Simulation summary

formula & space group & system & functional & result & observed \\
\hline
CuCrO$_2$ (cuprous chromite) & C2/m & +1.6% [001] uniaxial strain & PBEsol & lattice constant a 4.910 Å; lattice constant b 2.944 Å; lattice constant c 6.051 Å; density 5.833 g/cm³; mean distance to the nearest neighbour 1.882 Å; shortest distance from O to its first shell of neighbours 1.852 Å & - \\
HfSi$_4$C$_5$ & I$\bar{4}$m2 & - & PBEsol & calculated smallest direct gap 0.547 eV & - \\
BaLaAlO4 & I4mm & - & HSE06@PBE & calculated band gap 4.57 eV & - \\
SnBrI & - & atomically thin sheet & PBE+D3(BJ) & electron effective mass 0.30 electron masses & - \\
PdS2 & P63/mmc & - & optB88-vdW & calculated band gap 0.00 eV & PdS2 (Pbca): band gap = 0.7 eV \\
L10 PtZn & - & biaxial ε$_∥$ = -1%, (001) plane & PBE & lowest optical phonon at the zone centre (negative if imaginary) 145.2 cm⁻¹ & - \\
GeTi$_3$O$_8$ & P312 & - & LDA & electron effective mass 1.43 electron masses & - \\
HfTi$_2$N$_3$ & P$\bar{3}$m1 & -0.5% [0001] uniaxial strain & PBEsol & volume 10.0 Å³ per atom & - \\